We ran r²SCAN+D3(BJ) on monoclinic Ba$_{2}$La$_{3}$N$_{3}$O$_{3}$Sr (space group Cm, monoclinic) and found that its average high-frequency dielectric constant is 5.749 and its zero-frequency electronic refractive index (directional average) is 2.398.
When monoclinic MgPoTeZn (space group Cc, monoclinic) is calculated with HSE, the theoretical E$_{g}$^dir is 1.875 eV.
We ran DFT-LDA on rhombohedral Ag$_{3}$S$_{3}$TaTe (space group R3m, rhombohedral) and found that its theoretical energy gap is 1.46 eV.
We ran OFR2 on cubic AlGaV$_{6}$ (space group Pm$\bar{3}$, cubic) and found that its density of states within about 0.2 eV of the Fermi energy is 1.805 states/eV per atom.
When NbW4TiC6 (space group P-6m2) is calculated with HSE, the theoretical energy gap is 0.00 eV.
We ran GGA-PBEsol on rock-salt MgSe (space group Fm-3m) (-2% uniaxial strain along [111]) (remark: without LO-TO splitting) and found that its maximum zone-center phonon frequency (no LO-TO splitting) is 200 1/cm.
When L12 Ag$_{3}$Mg is calculated with EAM (force field), the lowest Γ-point phonon frequency excluding acoustic modes (imaginary reported as negative) is 103.1 1/cm.
We ran r²SCAN on tetragonal bismuth oxyselenide (space group I4/mmm, tetragonal) (+2.4% shear, axes [100] and [001]) and found that its average nearest-neighbor distance ⟨d$_{NN}$⟩ is 2.489 Å, its shortest O–neighbor distance in the first coordination shell is 2.301 Å and its longest O–neighbour distance in the first coordination sphere is 2.342 Å.
We ran HSE on orthorhombic O$_{4}$PtRu (space group Cmmm, orthorhombic) (+2.4% biaxial strain parallel to (001)) (remark: doubtful: the run may have ended in a false, metastable or unconverged electronic or spin state) and found that its theoretical energy gap is 0.00 eV.
When cubic INaO$_{6}$Ra$_{2}$ (space group Fm$\bar{3}$m, cubic) is calculated with PET-MAD-S 1.6 (machine-learned potential) (remark: without LO-TO splitting), the maximum zone-center phonon frequency (no LO-TO splitting) is 652 1/cm.
When orthorhombic Hg$_{4}$MgSe$_{4}$Te (space group Imm2, orthorhombic) is calculated with r²SCAN, the cell volume per atom is 30.2 A^3/atom.
When trigonal CdCl$_{6}$CsY (space group P312, trigonal) is calculated with vdW-DF3-opt2, the cell volume per atom is 33.8 A^3/atom.
We ran r²SCAN on monoclinic Bi$_{3}$Cd$_{2}$SbSi$_{2}$ (space group C2, monoclinic) (remark: without LO-TO splitting) and found that its maximum zone-center phonon frequency (no LO-TO splitting) is 307 1/cm.
We ran PET-OMAD-S (machine-learned potential) on trigonal CGaHfTa (space group P$\bar{3}$m1, trigonal) and found that its bulk elastic modulus is 157 GPa.
We ran r²SCAN on Pt3CuAl2 (space group P3m1) and found that its C33 is 319.9 GPa, its C44 is 37.10 GPa, its Poisson's ratio ν$_{H}$ in the Hill approximation is 0.368, its isotropic aggregate V$_{P}$ is 4.298 km/s, its transverse wave speed c$_{T}$ in a polycrystalline solid is 1.964 km/s and its elastic-constant Debye temperature T$_{D}$ is 269.2 K.
We ran DSH on MgCdO2 (space group R-3m) and found that its theoretical E$_{g}$^dir is 4.166 eV.
When monoclinic BrMgPSe$_{2}$ (space group C2/m, monoclinic) is calculated with mTASK, the directionally averaged hole effective mass (harmonic mean) is 1.023 m0.
We ran HISS on tetragonal S$_{2}$Se$_{3}$Zn$_{5}$ (space group I$\bar{4}$m2, tetragonal) and found that its theoretical energy gap is 3.17 eV. When ZnS0.4Se0.6 (alloy, F-43m) is measured, the band gap is 2.83 eV (film, optical transmittance).
We ran HSE on L12 Fe$_{3}$Ga (+4.5% shear, axes [001] and [110]) and found that its lowest Γ-point phonon frequency excluding acoustic modes (imaginary reported as negative) is 187.2 1/cm.
We ran TPSS on tetragonal zirconium monotelluride (space group P4/nmm, tetragonal) and found that its theoretical energy gap is 0.00 eV.
When tetragonal lead diselenide (space group I4/mcm, tetragonal) is calculated with HSE12s, the cell volume per atom is 27.0 A^3/atom.
When rhombohedral AlInN$_{2}$ (space group R$\bar{3}$m, rhombohedral) (external pressure of 2.5 GPa) is calculated with GGA-PBEsol, the cell volume per atom is 10.3 A^3/atom.
When orthorhombic BiCdP (space group I2$_{1}$2$_{1}$2$_{1}$, orthorhombic) is calculated with DFT-LDA, the theoretical energy gap is 0.00 eV.
When trigonal CN$_{5}$V$_{2}$Zr$_{4}$ (space group P3m1, trigonal) is calculated with mBEEF (remark: doubtful: it includes the strain energy of another functional's geometry), the ΔH$_{f}$ is -1.24 eV/atom.